trigonal Zn₂CaF₆ [P3̄1m] / r2SCAN / net spin moment 0.00 μ_B/atom
Fe10O13(OH)2Br2 [C2] / r2SCAN+U+rVV10 / net spin moment 0.00 μ_B/atom
triclinic GeTa₂Te₆ [P1̄] / r2SCAN+rVV10 / net spin moment 0.00 μ_B/atom
NiHf2GeTe5 [Cmcm] / r2SCAN+rVV10 / net spin moment 0.00 μ_B/atom
Rb3SbTe3Se [R3m] / r2SCAN+rVV10 / net spin moment 0.00 μ_B/atom
tetragonal LuEr₂C₂ [I4₁/amd] / r2SCAN (remark: 4f moments left out) / net spin moment 0.00 μ_B/atom
trigonal AgCu₂Mg [P3] / r2SCAN / net spin moment 0.00 μ_B/atom
rhombohedral SnSbTe [R3̄m] / r2SCAN+rVV10 / net spin moment 0.00 μ_B/atom
tetragonal Fe₂Ti₃N₂ [I4/mmm] / r2SCAN / net spin moment 0.00 μ_B/atom
tetragonal CuNb₅B₃ [I4/mcm] / r2SCAN (remark: the magnetic order is undecided) / net spin moment 0.04 μ_B/atom
triclinic HfAl₂S₅ [P1̄] / r2SCAN+rVV10 / net spin moment 0.00 μ_B/atom
Mn2IrO6 [C2/m] / r2SCAN+U / net spin moment 0.56 μ_B/atom
monoclinic Bi₂Ge₂S₅ [Pc] / r2SCAN+rVV10 / net spin moment 0.00 μ_B/atom
rhombohedral MoSc₂MgO₆ [R3] / r2SCAN / net spin moment 0.00 μ_B/atom
hexagonal Ga₃YGe [P6₃mc] / r2SCAN / net spin moment 0.00 μ_B/atom
monoclinic SbBr₃Cl₄ [C2/m] / optB86b-vdW / net spin moment 0.00 μ_B/atom
monoclinic tantalum dioxide [P2₁/c] / r2SCAN / net spin moment 0.00 μ_B/atom
Fe4CoBe20Al5 [I-4] / PBEsol (remark: the magnetic order is undecided) / net spin moment 0.08 μ_B/atom
tetragonal BiZnNa [P4/nmm] / r2SCAN+rVV10 / net spin moment 0.00 μ_B/atom
trigonal AlNi₁₈O₃₈ [P3̄] / r2SCAN / net spin moment 0.00 μ_B/atom
Sc3O5 [P-1] / r2SCAN / net spin moment 0.00 μ_B/atom
monoclinic Bi₂Te₂O₇ [C2/m] / r2SCAN / net spin moment 0.00 μ_B/atom
Heusler AlHfCo₂ / r2SCAN / net spin moment 0.00 μ_B/atom; vs observed: saturation moment per atom 0.205 μB
Cs2MnGaO4(OH)4 [I-4] / r2SCAN+rVV10 / net spin moment 0.00 μ_B/atom